DFT results

Calculations on Sn3Pb5Se7Te (Pm) with DFT (LDA) yield a volume of 27 Å³ per atom.

With DFT-PBE, we obtain for GaAl5PAs5 (P3m1, #156) a lattice constant a of 3.742 Å, a lattice constant c of 18.23 Å, a density of 4.582 g/cm³, a mean distance to the nearest neighbour of 2.628 Å, a shortest distance from P to its first shell of neighbours of 2.583 Å and a longest distance from P to its first shell of neighbours of 2.590 Å.

Calculations on In3Ga2AlSb6 (Cm) with WC (remark: doubtful: it includes the strain energy of another functional's geometry) yield a formation energy of -0.1 eV per atom.

With DFT (r2SCAN), we obtain for the barium zirconium lead oxide Ba2ZrPbO6 (I4/m, #87) (under biaxial strain of -0.8% in the (001) plane) an energy relative to the unstrained cell of 1.881 meV/atom and a mean in-plane stress, positive in tension of -2.208 GPa.

Calculations on the niobium ruthenium oxide NbRu3O8 (R-3, #148) with GFN1-xTB (tight binding) (remark: without LO-TO splitting) yield a highest zone-center phonon of 454 cm⁻¹.

Calculations on Al2NP (R3m, #160) (under uniaxial strain of -0.5% in the [1-100] direction) with DFT-PBEsol (remark: without LO-TO splitting) yield a highest zone-center phonon of 641 cm⁻¹.

Calculations on ordered Ta0.5Nb0.5P (Imm2, #44) with PET-MAD-S 1.6 (machine-learned potential) yield a lowest optical phonon at the zone centre (negative if imaginary) of 162.7 cm⁻¹.

With rev-vdW-DF2, we obtain for ordered MnSe0.5Te0.5 (P3m1, #156) (lattice parameters set to Zn2SeTe values) (remark: doubtful) a density of states within about 0.2 eV of the Fermi level of 0.685 states/eV per atom and a spin polarisation near the Fermi level of -54.12 %.

Calculations on the calcium titanium manganese oxide Ca2TiMnO6 (P4/mmm, #123) with PET-OMat-S (machine-learned potential) (remark: without LO-TO splitting) yield a highest zone-center phonon of 790 cm⁻¹.

Calculations on AsPTe3 (C2/m, #12) with PET-OMAD-S+D3(BJ) (machine-learned potential) yield a lowest optical phonon at the zone centre (negative if imaginary) of 51.92 cm⁻¹.

Calculations on Fe6GeAs (R-3m, #166) with PET-OMat-S (machine-learned potential) yield a volume of 12 Å³ per atom.

Calculations on scandium orthoaluminate (C2/c, #15) with PW91 yield a computed smallest direct gap of 3.933 eV.

Calculations on germanium(II) fluoride (P2_12_12_1, #19) with DFT (LDA) yield a computed smallest direct gap of 4.245 eV.

With PET-OMat-S+D3(BJ) (machine-learned potential), we obtain for zirconium(IV) molybdate (P-3m1, #164) (under biaxial strain of +0.75% in the (0001) plane) an energy relative to the unstrained cell of 0.201 meV/atom and a mean in-plane stress, positive in tension of 0.560 GPa.

With PBE0@PBE, we obtain for ordered NaTa0.5Nb0.5O3 (P4/mmm, #123) a computed smallest direct gap of 4.592 eV.

With PET-OMat-S (machine-learned potential), we obtain for Cs3SbAsCl9 (P3m1, #156) a formation energy of -1.6 eV per atom.

Calculations on Al3NPAs (P3m1) with DFT (r2SCAN) yield a volume of 18 Å³ per atom.

Calculations on ordered InGa0.5Al0.5O3 (P-6m2, #187) with PBEsol+D3 yield a bulk modulus of 186 GPa.

Calculations on Ge3Si11 (R3m, #160) (under uniaxial strain of +0.5% in the [0001] direction) with Tersoff (force field) yield an energy relative to the unstrained cell of 0.261 meV/atom and a uniaxial stress, positive in tension of 0.815 GPa.

With DFT-PBEsol, we obtain for PaIr3 (Pm-3m) (+1.2% biaxial strain in the (001) plane) a volume of 17 Å³ per atom. In the lab, unstrained PaIr3 (Pm-3m) shows a volume of 16.57 Å³/atom (diffraction).

With DFT-PBEsol, we obtain for the silver antimonide Ag3Sb (Pm-3m, #221) (under 20 GPa pressure) a density of states within about 0.2 eV of the Fermi level of 0.265 states/eV per atom.

Calculations on CaZrIr6Si4 (P6/mmm) with PET-OMat-S (machine-learned potential) yield a formation energy of -0.7 eV per atom.

Calculations on dilead trioxide (Cmcm, #63) (under uniaxial strain of +1% in the [100] direction) with DFT-PBEsol yield a longest distance from Pb to its first shell of neighbours of 2.897 Å and a mean transverse strain of -0.239 %.

With vdW-DF-cx, we obtain for ordered W0.75Mo0.25S2 (Imm2, #44) (under uniaxial strain of -1% in the [100] direction) (remark: doubtful) an electron effective mass of 0.53 electron masses.

With PET-OMAD-S (machine-learned potential), we obtain for Al6Se7 (P21/m) (remark: without LO-TO splitting) a highest zone-center phonon of 423 cm⁻¹.

Calculations on CeMo2CSi2 (P4/mmm, #123) (under biaxial strain of +1.5% in the (110) plane) with PW91 (remark: doubtful) yield a density of states within about 0.2 eV of the Fermi level of 0.807 states/eV per atom.

Calculations on the chromium nickel arsenide CrNiAs (P-62m, #189) (+4.5% [11-20]/[1-100] shear strain) with DFT-PBEsol yield a magnetic moment of 0.9 μB per atom. When unstrained CrNiAs (P-62m) is measured, the saturation moment per atom is 0.3713 μB (powder, 4.2 K, SQUID magnetometry).

Calculations on Hf4TiN5 (C2/m) (+4.5% shear strain between [010] and [001]) with LDA (VWN) yield a density of states within about 0.2 eV of the Fermi level of 0.350 states/eV per atom.

With PBE+U, we obtain for the lutetium vanadium cobalt oxide LuV4Co3O12 (C2/m, #12) a volume of 10 Å³ per atom.

Calculations on the strontium manganese oxide Sr2Mn2O5 (P4/mmm, #123) (AFM, alternating (100) planes) with DFT-PBE yield a volume of 13 Å³ per atom. Experiment gives Sr2Mn2O5 (Pbam) a volume of 12.58 Å³/atom (diffraction).

Calculations on the tantalum manganese antimonide Ta3Mn3Sb2 (Pmm2, #25) with DFT (r2SCAN) yield a density of states within about 0.2 eV of the Fermi level of 0.879 states/eV per atom, a spin polarisation near the Fermi level of 3.81 % and a largest spin moment on one atom of 3.242 μB.

With DFT (r2SCAN), we obtain for the silver manganese fluoride AgMnF4 (Pbcn, #60) a magnetic moment of 0.7 μB per atom.